{"compound": "Hf4N3", "space_group": "C2/m", "system": "-1% biaxial strain in the (001) plane", "method": "HSE06", "average volume per atom [Å3/atom]": 13.0}
{"compound": "rhombohedral Ti3Te4", "space_group": "R-3", "system": "(0001) biaxial strain, ε = -1%", "method": "r²SCAN+D3(BJ)-ATM", "average volume per atom [Å3/atom]": 27.8}
{"compound": "tetragonal Ga5Ni2Pt2Ru", "space_group": "P4mm", "method": "PBEsol", "average volume per atom [Å3/atom]": 13.3}
{"compound": "trigonal In3Rh2", "space_group": "P-3m1", "method": "HSE12s", "average volume per atom [Å3/atom]": 19.0}
{"compound": "cubic ZnNaCs2F6", "space_group": "Fm-3m", "system": "(111) biaxial strain, ε = -1%", "method": "PET-OMAD-S (machine-learned potential)", "average volume per atom [Å3/atom]": 16.0}
{"compound": "monoclinic HgPb2S2Cl2", "space_group": "C2/m", "method": "r2SCAN", "average volume per atom [Å3/atom]": 29.7}
{"compound": "orthorhombic PtPdRb2O4", "space_group": "Amm2", "system": "(100) biaxial strain, ε = +1.2%", "method": "r2SCAN", "average volume per atom [Å3/atom]": 22.0}
{"compound": "hexagonal GeSe", "space_group": "P6_3/mmc", "system": "at p = 2 GPa", "measured": "GeSe (Pnma) at ambient pressure: volume = 22.57 Å³/atom (diffraction)", "method": "rMS-RPBEl", "average volume per atom [Å3/atom]": 22.0}
{"compound": "Cs4Au2PBi", "space_group": "Amm2", "method": "r2SCAN", "average volume per atom [Å3/atom]": 40.1}
{"compound": "hexagonal NpCl3", "space_group": "P6_3/m", "measured": "volume = 25.36 Å³/atom (diffraction)", "method": "HSE06", "average volume per atom [Å3/atom]": 25.9}
{"compound": "monoclinic Pt3Fe8Pd", "space_group": "P2/m", "method": "HSE06", "average volume per atom [Å3/atom]": 13.9}
{"compound": "β-ZrSi", "space_group": "Cmcm", "system": "-3% uniaxial deformation along [001]", "measured": "unstrained ZrSi (Cmcm): volume = 17.49 Å³/atom (diffraction)", "method": "r2SCAN", "average volume per atom [Å3/atom]": 17.4}